DFT results

B3 zinc monoxide by hybrid DFT (HSE06) → calculated band gap 2.41 eV [expt.: band gap 3.27 eV (zinc blende)]
D03 Fe₃Ga by DFT (r2SCAN) → calculated band gap 0.00 eV
benitoite-type BaSi₄O₉ by G0W0 with spin-orbit coupling → calculated band gap 7.65 eV
Ga₄SnO₈ (C2/m) by hybrid DFT (HSE06) → calculated band gap 4.05 eV
Cd₄OS₃ (P4̄3m) by DFT (r2SCAN) → calculated band gap 0.78 eV
OsAl₂ (I4/mmm) by an optimally tuned hybrid with spin-orbit coupling → calculated band gap 0.81 eV
ordered BePbAs₀.₅P₁.₅ (C2) by hybrid DFT (HSE06) → calculated band gap 0.55 eV
magnesium metaborate (C2/c) by hybrid DFT (HSE06) → calculated band gap 8.75 eV
hexagonal ZrO (P-62m) by DFT (r2SCAN) → calculated band gap 0.00 eV
Tl₂ZrO₃ (Pnma) by DFT (r2SCAN) → calculated band gap 2.36 eV
Sr4Bi2O (I4mm), start: r²SCAN by GW (G0W0 from r2SCAN) → calculated band gap 1.92 eV
BeSnAsP (Cc) by evGW0 → calculated band gap 1.64 eV
Zn(C3H2O2N3)(HCO2) (Pca21) by DFT (r2SCAN) → calculated band gap 2.66 eV
ordered ZnSe₀.₇₅S₀.₂₅ (P4̄3m) by DFT (r2SCAN) → calculated band gap 2.01 eV
β′-TaRu by DFT (r2SCAN) → calculated band gap 0.00 eV
orthorhombic perovskite lanthanum scandium oxide by DD-RSH-CAM with spin-orbit coupling → calculated band gap 7.19 eV [expt.: band gap 6.0 eV (onset of optical conductivity)]